Simulation summary

When Nb2TiSiC4 [P3m1] is calculated with DFT-PBEsol, the volume is 13 Å³/atom.
We ran r2SCAN+D4 on BaSr2H3O3Br3 [R3] and found that its hole mass (harmonic mean over directions) is 1.153 m_e, its highest zone-centre vibration of the computed cell is 3731 cm⁻¹ and its energy of mixing from SrHOBr and BaHOBr in the P3m1 structure is -2.148 meV/atom.
We ran DFT-PBEsol on hcp Ru [P63/mmc] and found that its elastic constant C13 is 193.1 GPa, its elastic constant C33 is 703.1 GPa, its elastic constant C44 is 206.2 GPa, its Poisson's ratio (Hill average) is 0.245, its longitudinal speed of sound in a polycrystal is 7.099 km/s and its transverse speed of sound in a polycrystal is 4.126 km/s. As measured, it has a C13 of 168.2 GPa (hcp), a C33 of 624 GPa (hcp, 300 K), a C44 of 181 GPa, a Poisson's ratio of 0.251 (hcp), a longitudinal speed of sound of 6534 m/s (hcp) and a transverse speed of sound of 3668 m/s (polycrystal, 293 K).
When LaY2Rh3C6 [C2] is calculated with DFT-r2SCAN, the density is 6.921 g/cm³, the mean distance to the nearest neighbour is 1.871 Å, the lattice constant a is 8.654 Å, the lattice constant b is 6.578 Å, the lattice constant c is 5.903 Å and the β of the conventional cell is 95.09 °.
We ran DFT-r2SCAN on Ba2HfPtO6 [Fm-3m] (remark: doubtful) and found that its electron effective mass is 0.47 m_e.
When Zr3HfN4 [Pmm2] is calculated with AM05, the calculated band gap is 0.0 eV.
We ran DFT-HSE06 on La2MnO4 [I4/mmm] (at 16 GPa) and found that its lattice constant a is 3.845 Å, its lattice constant c is 12.39 Å, its density is 7.193 g/cm³, its mean distance to the nearest neighbour is 2.136 Å, its shortest distance from O to its first shell of neighbours is 1.923 Å and its longest distance from O to its first shell of neighbours is 2.296 Å.
When PbBe4SSe4 [I-4m2] is calculated with PET-MAD-S 1.6 (machine-learned potential), the formation energy is -0.8 eV/atom.
We ran r2SCAN+SOC on Sb3AlN3P [P3m1] (on the lattice of In3AlN3P) and found that its calculated band gap is 0.0 eV.
We ran HSE06+BSE on double perovskite Sr2AlTaO6 [Fm-3m] (+3% biaxial strain in the (110) plane, other dimensions held) and found that its binding energy of the lowest direct exciton is 0.680 eV and its refractive index at 589 nm with excitons is 2.123.
We ran MACE-MPA-0 (machine-learned potential) on Hf3CN [R3m] and found that its shear modulus (Hill average) is 98.82 GPa, its Young's modulus (Hill average) is 252.3 GPa, its elastic constant C11 is 368.5 GPa, its elastic constant C12 is 114.2 GPa, its elastic constant C13 is 97.26 GPa and its elastic constant C33 is 340.8 GPa.
We ran DFT-r2SCAN on WV5N3 [P3m1] and found that its formation energy is -0.8 eV/atom.